Simulation summary

compound, space group, system, observed, theory, remark, calculated smallest direct gap [eV]
BN (boron nitride), -, "(110) slab, ≈8 Å thick, B → Al substitution at the outermost B sites", -, LAK, -, 0.330
Ge2SSe, P21/m, -, "Ge2SSe (alloy, Pnma): smallest direct gap 1.38 eV (polarised absorption and photoreflectance)", HSE06@PBE, -, 1.613
GeSi2, P-3m1, -, -, HSE06@PBE, -, 1.860
Cs2GeCl6 (cesium hexachlorogermanate), -, "(111) slab, ≈11 Å thick, Cs → Li substitution at the outermost Cs sites", -, HSE06, -, 3.299
Ga3PAs2, "Pmn21, #31", -, -, HSE06@PBE, -, 1.716
rock-salt tin monoselenide, -, "(001) surface plane, d_slab = 12.1 Å", "bulk SnSe (orthorhombic layered Pmcn, Pnma): smallest direct gap 1.05 eV (300 K, polarised white-light reflection/transmission)", r²SCAN, -, 0.715
MgZn2Se3, P3m1, "(11-20) surface, 6.1 Å film", -, HSE06, -, 3.203
BeSnP2, -, "(110) film, about 10 Å thick (on the ordered crystal's own axes), with Sb for the outermost P", -, LDA, -, 0.576
LaTaO4, P2/c, "(010) surface, 17.0 Å film", -, HSE06@PBE, -, 6.036
GeSb2SeTe3, "R3m, #160", "2D slab, 1-layer", -, LDA, -, 0.494
WMoTe4, Pmma, "sheet, 2 layers", -, r²SCAN+rVV10, -, 1.111
In2AlSb3, "I-4m2, #119", -, -, HSE06@PBE, -, 0.870
ZrGeO4 (zirconium germanate), "Cmmm, #65", "(010) surface plane, d_slab = 13.5 Å", -, GGA-PBE, -, 1.264
Rb4HCl3, P4/mmm, "(110) surface, 6.5 Å film", -, PBE0@PBE, -, 4.641
SnPbSeTe, "P4/nmm, #129", -, -, LAK, -, 0.287
MgCd3S2Se2, "Cm, #8", "(010) surface plane, d_slab = 4.2 Å", -, HSE06@PBE, -, 3.186
BaBiO2Cl, "Cmcm, #63", "(100) surface plane, d_slab = 5.8 Å", "bulk BaBiO2Cl (Cmcm): band gap 3.71 eV (powder, UV-vis diffuse reflectance)", r²SCANh, -, 3.840
Ga2Al2SbAs3, "R3m, #160", "(11-20) surface plane, d_slab = 10.4 Å", -, r²SCAN, -, 1.222
K2PdAs2, "Cmcm, #63", -, -, RPBE, -, 0.767
tetragonal STO, "I4/mcm, #140", -, "band gap 3.26 eV (perovskite, single crystal, 3 K, optical absorption)", HSE03, -, 3.114
monoclinic gallium(III) oxide, -, -, "smallest direct gap 4.9 eV (β, ARPES)", r²SCAN+rVV10, -, 2.928
In2Ga2AlAs5, R3m, "(11-20) surface, 6.2 Å film", -, LDA, -, 0.532
K2PtC2, P-3m1, "(11-20) surface, 10.2 Å film", -, HSE06@PBE, -, 1.425
1T-hafnium disulphide, -, "2D slab, thickness of 4 layers", -, HSE06, -, 2.763
Ge3SSeTe, "Cm, #8", "(010) surface plane, d_slab = 8.0 Å", -, PW91, -, 0.985
GeSb2Te4 (GST124), "R3m, #160", -, -, HSE06, "doubtful: the step to a band edge, which was taken from another method's bands, may not hold here", 0.387
RbAgHfTe3, "P21/m, #11", "(001) surface plane, d_slab = 10.0 Å", -, GGA-PBE, -, 0.926
MgSiP2 (magnesium silicon phosphide), "Pna21, #33", -, "MgSiP2 (chalcopyrite, I-42d): band gap 2.34 eV (UV-vis-NIR transmittance)", HSE06@PBE, -, 2.622
BiSbTe3, "P2/m, #10", "2D slab, thickness of 2 layers", -, PBE0@PBE, -, 1.206
HfTiS4, P2/m, -, -, PBE+D3(BJ), doubtful: the gap is so narrow that the bands may be crossed or inverted, 0.293
Cu2O (copper(I) oxide), "Pn-3m, #224", -, band gap 2.17 eV (0 K), HSEsol, -, 2.051
InAl2N2As, "P3m1, #156", "(11-20) surface plane, d_slab = 7.0 Å", -, r²SCAN+D3(BJ), -, 0.375